DFT results

When BaAlGeH (P3m1) ((0001)-plane biaxial strain: -2%) is calculated with PBE, the electron effective mass m* is 0.27 m0.

When CuAu-ordered GaP<sub>0.5</sub>As<sub>0.5</sub> ((001)-plane biaxial strain: +0.75%) is calculated with PBE+D3(BJ), the calculated minimum vertical band gap is 0.997 eV. Measurements on GaP0.5As0.5 (alloy, F-43m) find a smallest direct gap of 2.04 eV (polycrystal, 1e+17 carriers per cm³, 300 K, electroreflectance).

When stishovite (SiO2) (P42/mnm) (-1% uniaxial strain along [110]) is calculated with PBEsol, the average lateral strain is 0.110 %.

When Mg<sub>3</sub>NF<sub>3</sub> (Pm-3m) ((111)-plane biaxial strain: +1.2%) is calculated with PBE, the calculated energy band gap is 3.3 eV.

We ran revTPSS on BN (F-43m) ((001)-plane biaxial strain: -4.5%) and found that its volume per atom is 6 Å³ per atom. In the lab, unstrained BN (F-43m) shows a volume of 5.91 Å³/atom (diffraction).

We ran PBE on rock-salt TiC (Fm-3m) and found that its volume per atom is 10 Å³ per atom. As measured, TiC (Fm-3m) has a volume of 10.13 Å³/atom (diffraction).

When KYTe<sub>2</sub> (R-3m) is calculated with PET-MAD-S 1.6 (machine-learned potential), the direction-averaged lattice contribution to the thermal conductivity at 300 K is 3.179 W/(m K), the lattice contribution to the thermal conductivity normal to the c axis at 300 K is 3.687 W/(m K), the c-axis lattice thermal conductivity at 300 K is 2.164 W/(m K) and the directionally averaged lattice thermal conductivity at 300 K without isotope scattering is 3.233 W/(m K).

When rhombohedral GeTe is calculated with revPBE, the m<sub>h</sub>* (harmonic average over directions) is 0.224 m0. Experiment gives it a hole mass of 0.3 m_e (2e+20 carriers per cm³, density-of-states).

We ran PBEsol on NbMo2 (P-3m1) and found that its ρ(300 K) is 4 μΩ-cm.

When Os (P63/mmc) (-0.8% biaxial strain in the (0001) plane) is calculated with r2SCAN, the ρ(300 K) is 7 μΩ-cm. Experimentally, unstrained Os (hexagonal close packed, P63/mmc) has a resistivity of 9.5 μΩ cm (293 K).

We ran PBEsol on Pb<sub>2</sub>CdTe<sub>3</sub> (P-3m1) and found that its crystal density is 8.073 g/cm³, its mean distance to the closest neighbouring atom is 3.115 Å, its a-axis length is 4.458 Å, its lattice constant c is 10.87 Å and its mean bond length between the Cd site and its 6 nearest neighbours is 3.035 Å.

When CuAg<sub>2</sub>Sn (Fm-3m) is calculated with PBEsol, the density of states N(E) averaged over approximately E<sub>F</sub> ± 0.2 eV is 0.216 states/eV per atom, the ⟨v<sub>F</sub>⟩ is 11.90 10⁵ m/s, the elastic modulus C<sub>11</sub> is 95.77 GPa, the elastic modulus C<sub>12</sub> is 107.6 GPa and the elastic modulus C<sub>44</sub> is 42.79 GPa.